Calculated properties

We ran PBEsol on δ-MgB<sub>2</sub>H<sub>8</sub> (ε<sub>biax</sub> = -0.5% in the (100) plane) and found that its total energy per atom referenced to zero strain is 0.051 meV atom⁻¹ and its direction-averaged in-plane stress σ<sub>ip</sub> (positive for tension) is -0.191 GPa.

When 4H-Ge (space group P6<sub>3</sub>/mmc) (ε<sub>biax</sub> = +2% in the (0001) plane) is calculated with PBEsol, the out-of-plane strain ε<sub>⊥</sub> for the (0001) orientation is -0.799 %.

When ThAu2 (space group P6/mmm) (at 4.5 GPa) is calculated with PBEsol, the lowest zone-centre optic mode frequency (negative when imaginary) is 70.03 cm-1.

We ran PBEsol on a nanosheet of GaTe (biaxial strain ε<sub>∥</sub> = +2%) and found that its conduction band minimum below the vacuum level is 3.89 eV.

We ran PET-OMat-S (machine-learned potential) on trigonal ordered Cd<sub>0.5</sub>Hg<sub>0.5</sub>SnS<sub>2</sub> (space group P3m1) (remark: doubtful: it relaxed to a cell whose proportions differ from the given one's by over 8%; without LO-TO splitting) and found that its highest-frequency Γ mode without LO–TO splitting is 224 cm-1.

We ran PBEsol on monoclinic SrC<sub>2</sub>N<sub>2</sub>Se<sub>2</sub> (space group C2/c) (remark: doubtful) and found that its reciprocal of the direction-averaged inverse hole effective mass is 1.651 m₀.

When orthorhombic WVC<sub>2</sub> (space group Pmm2) is calculated with optB86b-vdW, the average volume per atom is 9.9 Å³/atom.

We ran r2SCAN on a nanosheet of Sn<sub>2</sub>PtS<sub>4</sub>Se<sub>2</sub> (biaxial strain ε<sub>∥</sub> = +0.8%) and found that its IP is 6.63 eV.

When rhombohedral TlPb (space group R-3m) is calculated with SCAN, the DOS at E<sub>F</sub> is 0.450 states/eV per atom and the ⟨v<sub>F</sub>⟩ is 11.67 10⁵ m/s.

When alpha-PbO2-type GeO<sub>2</sub> is calculated with r2SCAN+D3(BJ), the calculated minimum direct band gap is 2.912 eV. Experimentally, GeO2 (rutile, P42/mnm) has a band gap of 4.6 eV (single crystal, spectroscopic ellipsometry).

We ran PBEsol on L10 NiCu (space group P4/mmm) and found that its average volume per atom is 10.8 Å³/atom.

We ran PBE on NbTaSiGe (space group Pmmm) and found that its near-Fermi-level density of states (DOS, window half-width ≈ 0.2 eV) is 0.477 states/eV per atom and its ⟨v<sub>F</sub>⟩ is 7.108 10⁵ m/s.

When monoclinic TiGeSiO<sub>6</sub> (space group P2) is calculated with MACE-MPA-0 (machine-learned potential), the lowest zone-centre optic mode frequency (negative when imaginary) is -75.35 cm-1.

We ran PBE+D2 on rhombohedral ordered Sc<sub>0.5</sub>In<sub>0.5</sub>N (space group R-3m) and found that its reciprocal of the direction-averaged inverse hole effective mass is 0.411 m₀.

We ran PBEsol on WC-type CrC (ε<sub>biax</sub> = -3% in the (0001) plane) and found that its near-Fermi-level density of states (DOS, window half-width ≈ 0.2 eV) is 0.272 states/eV per atom, its ⟨v<sub>F</sub>⟩ is 4.171 10⁵ m/s, its total energy per atom referenced to zero strain is 35.47 meV atom⁻¹ and its direction-averaged in-plane stress σ<sub>ip</sub> (positive for tension) is -24.28 GPa.

When orthorhombic CdGa<sub>2</sub>Pb<sub>2</sub> (space group Cmmm) is calculated with PBE, the near-Fermi-level density of states (DOS, window half-width ≈ 0.2 eV) is 0.476 states/eV per atom.